First-principles data

Task: estimate the HSE06@PBE result for In3GaSe4 (P3m1) (-2% biaxial strain in the (0001) plane).
Answer: theoretical band gap 1.35 eV

Q: What does DFT (PBEsol) give for M'-type yttrium tantalate ((100) in-plane biaxial strain of +3%, no out-of-plane cell relaxation)?
A: The effective mass of electrons is 1.93 m0.

Q: What does DFT (PBE) give for VMo3Se5Te3 (P3m1)?
A: The highest spin moment of any atom is 1.194 μB.

Task: estimate the DFT (PBEsol) result for ScInO3 (R-3) (+1% biaxial strain in the (0001) plane, other dimensions held).
Answer: lowest zone-center optical phonon frequency (negative if imaginary) 124.5 cm^-1, ε∞ (isotropic average) 4.468, static refractive index n(0) averaged over directions 2.114 and refractive index difference ne − no -0.168

Q: What does DFT-LDA give for PbCdS2 (P3m1) (remark: doubtful)?
A: The directionally averaged hole effective mass (harmonic mean) is 0.625 m0.

Q: What does r2SCAN meta-GGA give for FeMn2Ni (P4/mmm) (remark: not the ground state)?
A: The magnetization M is 2.43 Bohr magnetons per atom.

Q: What does rev-vdW-DF2 give for Hg2Cd (I4/mmm)?
A: The theoretical band gap is 0.00 eV.

As measured, Bi2S3 (Pnma) has a volume of 24.91 Å³/atom (diffraction).
Q: What does DFT-LDA give for Bi2S3 (R-3)?
A: The volume per atom is 27.8 A^3/atom.

Experiment gives Si3N4 (P63/m) a shear modulus of 120 GPa (β, ceramic, sintered with 2 wt% Al2O3 and 6 wt% Y2O3, over 99.5% dense), a Young's modulus of 304 GPa (β, ceramic, sintered), a C11 of 433 GPa (single crystal, Brillouin scattering), a C12 of 195 GPa (β, single crystal) and a C13 of 127 GPa (single crystal, Brillouin scattering).
Q: What does DFT (PBE) give for β-silicon nitride?
A: The polycrystalline shear modulus in the Voigt-Reuss-Hill approximation is 120.6 GPa, the E_VRH is 308.8 GPa, the elastic tensor component C11 is 404.0 GPa, the elastic tensor component C12 is 181.7 GPa and the elastic tensor component C13 is 104.7 GPa.

Task: estimate the r2SCAN+D4 result for GaAlO3 (R3c) (remark: doubtful: it includes the strain energy of another functional's geometry).
Answer: heat of formation -2.78 eV per atom

Q: What does DFT (PBE) give for SnGeHf2O8 (Cmm2) (at 2 gigapascals)?
A: The theoretical smallest direct gap is 2.371 eV.

Q: What does DFT (PBE) give for LiRuP (P-62m)?
A: The density of states within about 0.2 eV of the Fermi energy is 0.284 states/eV per atom.

Task: estimate the PET-OMAD-S (machine-learned potential) result for In3AsSb2 (Imm2) (+2.25% (001) biaxial strain).
Answer: energy difference ΔE with respect to the unstrained lattice 5.554 meV per atom and avg. in-plane stress (+ = tension) 1.163 GPa

Q: What does SevenNet-l3i5 (machine-learned potential) give for a 2D sheet of Sb2STe2 (in-plane εxx = εyy = +1.5%)?
A: The lowest zone-center optical phonon frequency (negative if imaginary) is 24.13 cm^-1.

Q: What does DFT (PBEsol) give for rammelsbergite (nickel diarsenide) ((001) in-plane biaxial strain of +2.4%, no out-of-plane cell relaxation)?
A: The nearest-neighbor distance averaged over all atoms is 2.385 Å, the min. Ni–1NN distance is 2.385 Å and the longest Ni bond length in the first coordination shell is 2.407 Å.

Q: What does DFT (PBE) give for Li2TaNbO6 (C2) (uniaxial strain ∥ [010]: +1%)?
A: The effective mass of electrons is 1.86 m0.

Q: What does DFT (PBE) give for RbLiTa2O6 (Pmm2) (remark: doubtful)?
A: The directionally averaged hole effective mass (harmonic mean) is 1.741 m0.

Q: What does DFT (PBEsol) give for LuDyFe4 (F-43m) ((001) in-plane biaxial strain of +2.4%, no out-of-plane cell relaxation)?
A: The density of states within about 0.2 eV of the Fermi energy is 2.152 states/eV per atom, the spin polarization near EF is 52.51 %, the highest spin moment of any atom is 5.025 μB, the energy difference ΔE with respect to the unstrained lattice is 13.36 meV per atom and the avg. in-plane stress (+ = tension) is 5.892 GPa.

Task: estimate the MACE-MPA-0 (machine-learned potential) result for Sn3SSe2 (P-3m1).
Answer: volume per atom 26.8 A^3/atom

Task: estimate the DFT-LDA result for Pb3S2Te (I4/mmm) (-1.5% strain along [001], no Poisson relaxation).
Answer: energy difference ΔE with respect to the unstrained lattice 3.100 meV per atom and uniaxial stress σ (positive in tension) -2.442 GPa

Task: estimate the PET-MAD-S 1.6 (machine-learned potential) result for InB3N2P2 (Amm2).
Answer: volume per atom 12.2 A^3/atom

Q: What does DFT (PBE) give for Cs2CuInBr6 (Fm-3m) (at 1.5 gigapascals)?
A: The volume per atom is 30.9 A^3/atom.

Q: What does DFT (PBE) give for Cs3RbCl4 (P4/mmm)?
A: The E_rel (reference: Cmmm ordering, 33% unlike pairs) is 0.392 meV per atom.

Q: What does DFT-LDA give for a 2D sheet of GaI3 (gallium triiodide) (same cell size and shape as InI3)?
A: The E_vac − E_CBM is 4.90 eV.

Q: What does PET-OMAD-S (machine-learned potential) give for NiSe (nickel selenide) (P63mc)?
A: The lowest zone-center optical phonon frequency (negative if imaginary) is 58.96 cm^-1.

Q: What does revPBE give for NaO3F (P213) (remark: doubtful: it includes the strain energy of another functional's geometry)?
A: The heat of formation is -0.26 eV per atom.

Task: estimate the SCAN result for a 2D sheet of SnO (tin monoxide) (same cell size and shape as CdO).
Answer: IP 5.60 eV

Task: estimate the DFT (PBE) result for Mn3Co3Sn2 (Amm2).
Answer: magnetization M 1.43 Bohr magnetons per atom

Experimentally, GaSb (F-43m) has a highest zone-centre phonon of 226 cm⁻¹ (by Raman scattering, on a bulk sample).
Task: estimate the PW91 result for zinc-blende GaSb (F-43m) (remark: without LO-TO splitting).
Answer: top zone-centre optical mode 210 cm^-1

Task: estimate the PET-OMat-S (machine-learned potential) result for TiSi (titanium monosilicide) (Cmmm) (input structure: Amm2 (No. 38)).
Answer: volume per atom 14.6 A^3/atom

Q: What does DFT (PBE) give for MgZn3S2Te2 (P3m1)?
A: The volume per atom is 25.5 A^3/atom.

Q: What does DFT-LDA give for Re4S3Se3Te2 (Pm) (remark: doubtful: it includes the strain energy of another functional's geometry)?
A: The heat of formation is -0.21 eV per atom.